Rb4PbTiO6 (C2/m)
functional: r2SCAN+U
volume per atom: 19 Å³/atom

MnAlAsO6 (P312)
functional: r2SCAN+U
volume per atom: 9 Å³/atom

Ca5Ge2N6 (C2/m)
functional: DFT (r2SCAN)
volume per atom: 15 Å³/atom

LiNbO3 (Pna2_1)
functional: DFT (r2SCAN)
volume per atom: 11 Å³/atom
lab value: LiNbO3 (R3c): volume 10.62 Å³/atom (293 K, diffraction)

Pb3MgSeS3 (I-43m)
functional: r2SCAN+rVV10
volume per atom: 25 Å³/atom

Li6Hf2Zr5TiNi8In6Pb2 (Cm)
functional: hybrid DFT (HSE06)
volume per atom: 18 Å³/atom

ScHfB4 (P6/mmm)
functional: DFT (r2SCAN)
volume per atom: 10 Å³/atom

ZnNi(BO3)2 (R-3)
functional: DFT (r2SCAN)
volume per atom: 9 Å³/atom

CuBe (P63/mmc)
functional: DFT (r2SCAN)
volume per atom: 10 Å³/atom
lab value: CuBe (Pm-3m): volume 9.82 Å³/atom (diffraction)

Ta3Be2GaC (P3m1)
functional: DFT (r2SCAN)
volume per atom: 14 Å³/atom

AgZn2InSe4 (I-42m)
functional: DFT (r2SCAN)
volume per atom: 25 Å³/atom

Ba3CeSe7 (Imm2)
functional: r2SCAN+rVV10
volume per atom: 31 Å³/atom